Simulation summary

Sc3As2S [Immm] by r²SCAN => cell volume per atom 20 Å^3/atom
PuOF [P4/nmm] by r²SCAN => cell volume per atom 15 Å^3/atom
rhombohedral Rh3 Te8 [R$\bar{3}$, #148] by r2SCAN+rVV10 => cell volume per atom 25 Å^3/atom
AsPS3 [Ima2] by r2SCAN+rVV10 => cell volume per atom 27 Å^3/atom
orthorhombic Cu1 S1 Se2 Sr1 Y1 [Cmcm, #63] by r²SCAN => cell volume per atom 23 Å^3/atom
tetragonal La1 Mo2 O8 Rb1 [P4/nnc, #126] by r²SCAN => cell volume per atom 16 Å^3/atom
MgGaAlO4 [P4122] by r²SCAN => cell volume per atom 10 Å^3/atom
tetragonal Eu1 F1 Mn1 Sb1 [P4/nmm, #129] by r²SCAN => cell volume per atom 21 Å^3/atom; vs expt.: volume 21.93 Å³/atom (293 K, diffraction)
Ba2CaWO6 [I4/m] by r²SCAN => cell volume per atom 15 Å^3/atom; vs expt.: volume 14.76 Å³/atom (diffraction)
Cu2AlBSe4 [I-4] by r²SCAN => cell volume per atom 19 Å^3/atom
orthorhombic Bi1 O7 Y3 [Cmcm, #63] by r²SCAN => cell volume per atom 14 Å^3/atom
tetragonal Cd1 Mg2 O4 Zn1 [I$\bar{4}$2m, #121] by r²SCAN => cell volume per atom 13 Å^3/atom
tetragonal Ag1 O4 V1 Zn1 [I$\bar{4}$, #82] by r²SCAN => cell volume per atom 15 Å^3/atom
rock-salt LiF by r²SCAN => cell volume per atom 8 Å^3/atom; vs expt.: volume 8.17 Å³/atom (diffraction)
trigonal Bi2 Pb2 Te5 [P$\bar{3}$m1, #164] by r2SCAN+rVV10 => cell volume per atom 35 Å^3/atom
triclinic Co1 O14 S2 Tb2 Te2 [P$\bar{1}$, #2] by r2SCAN+U => cell volume per atom 14 Å^3/atom
γ-MnO$_2$ [C2/m, #12] by r2SCAN+U => cell volume per atom 10 Å^3/atom; vs expt.: volume 9.73 Å³/atom (diffraction)
tetragonal Be1 Cd3 S4 [I$\bar{4}$2m, #121] by r²SCAN => cell volume per atom 22 Å^3/atom
calcium ferrite-type CaAl2O4 [Pnma] by r²SCAN => cell volume per atom 9 Å^3/atom; vs expt.: CaAl2O4 (P21/c): volume 12.73 Å³/atom (diffraction)
monoclinic Cr1 Cs1 O7 V2 [P2/c, #13] by r2SCAN+U => cell volume per atom 13 Å^3/atom
orthorhombic B4 H16 U1 [Cmcm, #63] by r2SCAN+rVV10 => cell volume per atom 8 Å^3/atom
tetragonal Ag1 S2 Tm1 [I4$_1$md, #109] by r²SCAN => cell volume per atom 21 Å^3/atom
tetragonal As1 Ca1 Pt1 [I4$_1$md, #109] by r²SCAN => cell volume per atom 21 Å^3/atom
CuAl2Cr3S8 [R3m] by r²SCAN => cell volume per atom 18 Å^3/atom
trigonal Ba1 Cd2 P2 [P$\bar{3}$m1, #164] by r2SCAN+rVV10 => cell volume per atom 25 Å^3/atom
YFe4P12 [Im-3] by r²SCAN => cell volume per atom 14 Å^3/atom
orthorhombic F5 N2 Sb1 [Immm, #71] by r2SCAN+rVV10 => cell volume per atom 16 Å^3/atom
monoclinic As1 Bi1 Cr1 O6 [C2, #5] by r2SCAN+U => cell volume per atom 12 Å^3/atom
U3O8(OH)2 [P-1] by r²SCAN => cell volume per atom 14 Å^3/atom; vs expt.: volume 14.16 Å³/atom (diffraction)
trigonal C1 La2 N2 O2 [P$\bar{3}$m1, #164] by r²SCAN => cell volume per atom 17 Å^3/atom
monoclinic Ag1 O2 Pd1 [P2/m, #10] by r²SCAN => cell volume per atom 13 Å^3/atom
CaAu4Sb2 [Pnma] by r²SCAN => cell volume per atom 22 Å^3/atom